Calculations on β-lithium aluminide ([001] axis strained uniaxially by +1%) with PET-OMAD-S (machine-learned potential) yield a minimum optical phonon frequency ω_min at the Γ point (imaginary modes negative) of 264.4 1/cm.

With DFT-PBE, we obtain for MgZnO2 in R3m (+1.2% uniaxial strain along [11-20]) a computed band gap of 1.59 eV. When MgZnO2 (alloy, P63mc) is measured, the band gap is 4.5 eV (film).

With GFN1-xTB (tight binding), we obtain for AlB5N6 in No. 38 (pressurized to 6 GPa) an electron effective mass of 0.62 m_e.

With PET-MAD-S 1.6 (machine-learned potential), we obtain for Cu2InGaSe4 in I-4 (-2% biaxial strain in the (001) plane) a cell volume per atom of 22.9 Å^3/atom.

With DFT (r2SCAN), we obtain for Al2NP in No. 160 a unit-cell parameter a of 3.458 Å, a unit-cell edge length c of 17.35 Å, a density ρ of 2.743 g/cc, an average nearest-neighbor distance of 2.025 Å, a shortest center-to-vertex distance in the P coordination polyhedron of 2.244 Å and a longest P bond length in the first coordination shell of 2.337 Å.

Calculations on BaAlSiH in No. 156 with HSE06@PBE yield a computed minimum vertical band gap of 1.743 eV.

With MS2, we obtain for Ti3Nb3Al2C4 in No. 156 a computed band gap of 0.00 eV.

Calculations on EuGaO3 in No. 12 ([100] axis strained uniaxially by -1.6%) with PET-OMat-S (machine-learned potential) yield a strain energy E_s of 1.244 meV/atom and a σ (uniaxial, tension positive) of -1.698 GPa.

Calculations on MnCoPdCu in No. 25 with DFT-PBE yield a magnetization M of 1.45 Bohr magnetons per atom.

Calculations on marcasite-type ruthenium diarsenide in No. 58 with RPBE yield a cell volume per atom of 17.5 Å^3/atom. In experiments on it, the volume is 16.61 Å³/atom (diffraction).

With PBE+U, we obtain for ordered Sr0.5Ca0.5Co2O4 in No. 44 a magnetization M of 0.00 Bohr magnetons per atom.

With DFT (r2SCAN), we obtain for SrInSn in P63/mmc a minimum optical phonon frequency ω_min at the Γ point (imaginary modes negative) of 33.41 1/cm.

Calculations on ZnIn5 in No. 155 (biaxial ε_∥ = +1%, (0001) plane) with DFT (r2SCAN) yield a cell volume per atom of 25.0 Å^3/atom.

With DFT-PBEsol, we obtain for Nb3ZrCN3 in No. 6 (biaxial ε_∥ = -1.2%, (001) plane) a longest Zr bond length in the first coordination shell of 2.268 Å and a (001) out-of-plane strain of 0.650 %.

With DFT-PBEsol, we obtain for Mg3SeTe2 in No. 156 a harmonic average of the effective mass of holes over crystal directions of 0.437 m_e, a Hill shear modulus of 12.51 GPa, a VRH Young's modulus of 33.92 GPa, a C11 of 59.52 GPa and a C12 of 30.31 GPa.

With MACE-MPA-0 (machine-learned potential), we obtain for La2TiCoO6 in Fm-3m a cell volume per atom of 12.3 Å^3/atom.

Calculations on Al2B4N5P in No. 156 with PBE0 yield a computed minimum vertical band gap of 1.699 eV.

Calculations on iron monoboride in No. 62 (biaxial ε_∥ = -1%, (001) plane) with MACE-MPA-0 (machine-learned potential) yield a strain energy E_s of 2.422 meV/atom and a direction-averaged in-plane stress σ_ip (positive for tension) of -5.084 GPa.

With PBE0@PBE, we obtain for ZrSn3O8 in I-42m a computed band gap of 4.08 eV.

With DFT-PBEsol, we obtain for Ca2TiMnO6 in Fm-3m (remark: not the ground state) an enthalpy of formation of -2.81 eV atom⁻¹.

Calculations on Pb3HfZrTiO9 in No. 156 (biaxial ε_∥ = +2%, (0001) plane) with DFT (r2SCAN) yield a harmonic average of the effective mass of holes over crystal directions of 0.749 m_e, a strain energy E_s of 9.835 meV/atom and a direction-averaged in-plane stress σ_ip (positive for tension) of 5.826 GPa.

With SevenNet-l3i5 (machine-learned potential), we obtain for Hf2ZrTiO8 in I-4 an enthalpy of formation of -3.33 eV atom⁻¹.

Calculations on SrCaMn2O5 in Pmmm with DFT-PBEsol (remark: doubtful) yield a largest single-site spin moment (m_max) of 2.720 μ_B.

Calculations on ordered Sr0.5Ca0.5Al2Si2 in No. 10 (biaxially strained by -3% in the (001) plane, cell otherwise fixed) with RPBE (remark: doubtful) yield a density of states within about 0.2 eV of the Fermi energy of 0.091 states/eV per atom.

With DFT (LDA), we obtain for RuCoAl2 in P4/mmm (remark: without LO-TO splitting) a highest Γ-point phonon frequency of 394 1/cm.

With MS2, we obtain for platinum in No. 225 a density of states within about 0.2 eV of the Fermi energy of 1.700 states/eV per atom, an average electron speed at the Fermi level of 4.485 10⁵ m/s, a Hill shear modulus of 60.34 GPa, a VRH Young's modulus of 169.6 GPa, a C11 of 364.9 GPa and a C12 of 266.0 GPa. In experiments on it, the shear modulus is 61 GPa (polycrystal, 291 K, pure, cast), the Young's modulus is 168 GPa (fcc), the C11 is 348.7 GPa (single crystal, 300 K, inelastic X-ray scattering) and the C12 is 251 GPa (fcc).

Calculations on Ni2AsSb in P-6m2 with SevenNet-l3i5 (machine-learned potential) yield a cell volume per atom of 16.1 Å^3/atom.

With MACE-MPA-0 (machine-learned potential), we obtain for Ge5C in No. 156 an enthalpy of formation of 0.38 eV atom⁻¹.

With MACE-MPA-0 (machine-learned potential), we obtain for Hf3VCN3 in I4mm a bulk modulus of 262 GPa.

With DFT-PBEsol, we obtain for Mn2Co2N in No. 123 (biaxial ε_∥ = -1%, (110) plane) a computed band gap of 0.00 eV.

Calculations on nickel orthogermanate in No. 227 with CHGNet 0.3.0 (machine-learned potential) yield a cell volume per atom of 10.3 Å^3/atom.

Calculations on Ta3SbO10 in Pm with MACE-MPA-0+D3(BJ) (machine-learned potential) (remark: without LO-TO splitting) yield a highest Γ-point phonon frequency of 920 1/cm.